With r2SCAN+U, we obtain for MoBaSbO6 [P312] a max. phonon frequency of 702 1/cm, a phonon band centre of 354 1/cm, a Debye temperature θD from the average phonon frequency of 680 K, a largest frequency gap in the phonon band structure of 46 1/cm, an E_ZPE of 65.9 meV per atom and a specific heat cv at 298 K of 0.378 J/(g K).

Calculations on Ir2Si [Pnma] with r²SCAN yield a max. phonon frequency of 407 1/cm, a phonon band centre of 198 1/cm, a Debye temperature θD from the average phonon frequency of 380 K, a largest frequency gap in the phonon band structure of 63 1/cm, an E_ZPE of 36.9 meV per atom and a specific heat cv at 298 K of 0.166 J/(g K).

With r²SCAN, we obtain for Cu3Mn [Pm-3m] a max. phonon frequency of 260 1/cm, a phonon band centre of 165 1/cm, a Debye temperature θD from the average phonon frequency of 317 K, a largest frequency gap in the phonon band structure of 0 1/cm, an E_ZPE of 30.7 meV per atom and a specific heat cv at 298 K of 0.384 J/(g K).

Calculations on Zn2CdMgO4 [I-42m] with r²SCAN yield a max. phonon frequency of 610 1/cm, a frequency of the uppermost LO branch as q → 0 of 610 1/cm, a phonon band centre of 323 1/cm, a Debye temperature θD from the average phonon frequency of 620 K, a largest frequency gap in the phonon band structure of 65 1/cm and an E_ZPE of 60.1 meV per atom.

With r2SCAN+rVV10, we obtain for BTe [R-3m] a max. phonon frequency of 1000 1/cm, a phonon band centre of 352 1/cm, a Debye temperature θD from the average phonon frequency of 675 K, a largest frequency gap in the phonon band structure of 354 1/cm, an E_ZPE of 65.4 meV per atom and a specific heat cv at 298 K of 0.275 J/(g K).

With r2SCAN+U, we obtain for gadolinite (FeBe2Y2Si2O10) a max. phonon frequency of 1105 1/cm, a frequency of the uppermost LO branch as q → 0 of 1093 1/cm, a phonon band centre of 481 1/cm, a Debye temperature θD from the average phonon frequency of 923 K, a largest frequency gap in the phonon band structure of 51 1/cm and an E_ZPE of 89.5 meV per atom.

With r²SCAN, we obtain for ordered NiGe0.5Si0.5 [P21/m] a max. phonon frequency of 398 1/cm, a phonon band centre of 222 1/cm, a Debye temperature θD from the average phonon frequency of 427 K, a largest frequency gap in the phonon band structure of 11 1/cm, an E_ZPE of 41.4 meV per atom and a specific heat cv at 298 K of 0.412 J/(g K).

With r²SCAN, we obtain for AlPt2 [Pnma] a max. phonon frequency of 345 1/cm, a phonon band centre of 166 1/cm, a Debye temperature θD from the average phonon frequency of 317 K, a largest frequency gap in the phonon band structure of 45 1/cm, an E_ZPE of 30.8 meV per atom and a specific heat cv at 298 K of 0.168 J/(g K).

With r²SCAN, we obtain for HfSnO4 [I-4m2] a max. phonon frequency of 797 1/cm, a frequency of the uppermost LO branch as q → 0 of 763 1/cm, a phonon band centre of 368 1/cm, a Debye temperature θD from the average phonon frequency of 705 K, a largest frequency gap in the phonon band structure of 56 1/cm and an E_ZPE of 68.4 meV per atom.

With r²SCAN, we obtain for Be3Zn4Si3O12S [P-43n] a max. phonon frequency of 1035 1/cm, a frequency of the uppermost LO branch as q → 0 of 1035 1/cm, a phonon band centre of 489 1/cm, a Debye temperature θD from the average phonon frequency of 938 K, a largest frequency gap in the phonon band structure of 70 1/cm and an E_ZPE of 90.9 meV per atom.

With r2SCAN+U, we obtain for clinopyroxene cobalt metagermanate a max. phonon frequency of 869 1/cm, a frequency of the uppermost LO branch as q → 0 of 849 1/cm, a phonon band centre of 385 1/cm, a Debye temperature θD from the average phonon frequency of 740 K, a largest frequency gap in the phonon band structure of 99 1/cm and an E_ZPE of 71.7 meV per atom.

Calculations on CeRbTe2 [R-3m] with r2SCAN+rVV10 yield a max. phonon frequency of 158 1/cm, a frequency of the uppermost LO branch as q → 0 of 158 1/cm, a phonon band centre of 88 1/cm, a Debye temperature θD from the average phonon frequency of 169 K, a largest frequency gap in the phonon band structure of 0 1/cm and an E_ZPE of 16.3 meV per atom.

With r²SCAN, we obtain for AlCuY [P-62m] a max. phonon frequency of 307 1/cm, a phonon band centre of 170 1/cm, a Debye temperature θD from the average phonon frequency of 327 K, a largest frequency gap in the phonon band structure of 32 1/cm, an E_ZPE of 31.7 meV per atom and a specific heat cv at 298 K of 0.392 J/(g K).

Calculations on dilanthanum trisulfide (La2S3) [Pnma] with r2SCAN+rVV10 yield a max. phonon frequency of 318 1/cm, a frequency of the uppermost LO branch as q → 0 of 318 1/cm, a phonon band centre of 174 1/cm, a Debye temperature θD from the average phonon frequency of 334 K, a largest frequency gap in the phonon band structure of 0 1/cm and an E_ZPE of 32.4 meV per atom. Experiment gives La2S3 (Pnma) a Debye temperature of 317 K (α).

With r2SCAN+rVV10, we obtain for ScCsGeS3 [P21/m] a max. phonon frequency of 381 1/cm, a frequency of the uppermost LO branch as q → 0 of 381 1/cm, a phonon band centre of 183 1/cm, a Debye temperature θD from the average phonon frequency of 351 K, a largest frequency gap in the phonon band structure of 0 1/cm and an E_ZPE of 34.0 meV per atom.

With r2SCAN+U, we obtain for MnB2S4O16 [P21/c] a max. phonon frequency of 1408 1/cm, a frequency of the uppermost LO branch as q → 0 of 1406 1/cm, a phonon band centre of 580 1/cm, a Debye temperature θD from the average phonon frequency of 1112 K, a largest frequency gap in the phonon band structure of 120 1/cm and an E_ZPE of 107.8 meV per atom.

With r²SCAN, we obtain for In3MgSr [I-4m2] a max. phonon frequency of 215 1/cm, a phonon band centre of 113 1/cm, a Debye temperature θD from the average phonon frequency of 217 K, a largest frequency gap in the phonon band structure of 32 1/cm, an E_ZPE of 21.0 meV per atom and a specific heat cv at 298 K of 0.265 J/(g K).

With r2SCAN+rVV10, we obtain for chromium germanium tritelluride (CrGeTe3) [R-3] (remark: may be too low, without LO-TO splitting) a max. phonon frequency of 295 1/cm.

Calculations on V2MgO5 [Cmcm] with r2SCAN+U yield a max. phonon frequency of 1082 1/cm, a frequency of the uppermost LO branch as q → 0 of 1081 1/cm, a phonon band centre of 410 1/cm, a Debye temperature θD from the average phonon frequency of 787 K, a largest frequency gap in the phonon band structure of 209 1/cm and an E_ZPE of 76.3 meV per atom.

With r2SCAN+U+rVV10, we obtain for Al2TiCl8 [C2/c] a max. phonon frequency of 572 1/cm, a frequency of the uppermost LO branch as q → 0 of 572 1/cm, a phonon band centre of 212 1/cm, a Debye temperature θD from the average phonon frequency of 408 K, a largest frequency gap in the phonon band structure of 97 1/cm and an E_ZPE of 39.5 meV per atom.

Calculations on Ruddlesden-Popper Al2La2SrO7 with r²SCAN yield a max. phonon frequency of 807 1/cm, a frequency of the uppermost LO branch as q → 0 of 807 1/cm, a phonon band centre of 347 1/cm, a Debye temperature θD from the average phonon frequency of 666 K, a largest frequency gap in the phonon band structure of 16 1/cm and an E_ZPE of 64.5 meV per atom. In experiments on it, the Debye temperature is 586 K (polycrystal, 88.1% dense, from elastic constants, ultrasonic sound velocities).

Calculations on ZrTi7N8 [Fm-3m] with r²SCAN yield a max. phonon frequency of 662 1/cm, a phonon band centre of 380 1/cm, a Debye temperature θD from the average phonon frequency of 729 K, a largest frequency gap in the phonon band structure of 172 1/cm, an E_ZPE of 70.7 meV per atom and a specific heat cv at 298 K of 0.554 J/(g K).

With r²SCAN, we obtain for GaCaSrGeN [P21/m] (remark: may be too low, without LO-TO splitting) a max. phonon frequency of 669 1/cm.

Calculations on ordered Sr0.8Ca0.2S [I4/mmm] with r2SCAN+rVV10 yield a max. phonon frequency of 322 1/cm, a frequency of the uppermost LO branch as q → 0 of 322 1/cm, a phonon band centre of 169 1/cm, a Debye temperature θD from the average phonon frequency of 325 K, a largest frequency gap in the phonon band structure of 0 1/cm and an E_ZPE of 31.5 meV per atom.

With r²SCAN, we obtain for disodium tin trioxide (Na2SnO3) [C2/c] a max. phonon frequency of 605 1/cm, a frequency of the uppermost LO branch as q → 0 of 605 1/cm, a phonon band centre of 320 1/cm, a Debye temperature θD from the average phonon frequency of 614 K, a largest frequency gap in the phonon band structure of 0 1/cm and an E_ZPE of 59.5 meV per atom.

With r²SCAN, we obtain for BaSeO4 [P21/c] a max. phonon frequency of 937 1/cm, a frequency of the uppermost LO branch as q → 0 of 937 1/cm, a phonon band centre of 357 1/cm, a Debye temperature θD from the average phonon frequency of 684 K, a largest frequency gap in the phonon band structure of 357 1/cm and an E_ZPE of 66.3 meV per atom.

With r2SCAN+rVV10, we obtain for InMg2AgSe4 [Cm] a max. phonon frequency of 330 1/cm, a frequency of the uppermost LO branch as q → 0 of 330 1/cm, a phonon band centre of 156 1/cm, a Debye temperature θD from the average phonon frequency of 298 K, a largest frequency gap in the phonon band structure of 23 1/cm and an E_ZPE of 28.9 meV per atom.

Calculations on monoclinic iron(III) arsenate [P21/c] with r2SCAN+U yield a max. phonon frequency of 975 1/cm, a frequency of the uppermost LO branch as q → 0 of 974 1/cm, a phonon band centre of 407 1/cm, a Debye temperature θD from the average phonon frequency of 781 K, a largest frequency gap in the phonon band structure of 139 1/cm and an E_ZPE of 75.7 meV per atom.

Calculations on caesium difluorophosphate (CsPO2F2) [Pnma] with r²SCAN yield a max. phonon frequency of 1360 1/cm, a frequency of the uppermost LO branch as q → 0 of 1360 1/cm, a phonon band centre of 381 1/cm, a Debye temperature θD from the average phonon frequency of 731 K, a largest frequency gap in the phonon band structure of 280 1/cm and an E_ZPE of 70.9 meV per atom.

With r²SCAN, we obtain for Sr2YNbO6 [P21/c] a max. phonon frequency of 780 1/cm, a phonon band centre of 300 1/cm, a Debye temperature θD from the average phonon frequency of 575 K, a largest frequency gap in the phonon band structure of 145 1/cm, an E_ZPE of 55.8 meV per atom and a specific heat cv at 298 K of 0.451 J/(g K).

Calculations on Zn3As2O6 [Pbam] with r²SCAN yield a max. phonon frequency of 812 1/cm, a phonon band centre of 336 1/cm, a Debye temperature θD from the average phonon frequency of 644 K, a largest frequency gap in the phonon band structure of 82 1/cm, an E_ZPE of 62.5 meV per atom and a specific heat cv at 298 K of 0.482 J/(g K).

With r2SCAN+rVV10, we obtain for TiMo2Se4S2 [P3m1] (remark: has imaginary modes; may be too low, without LO-TO splitting) a max. phonon frequency of 415 1/cm.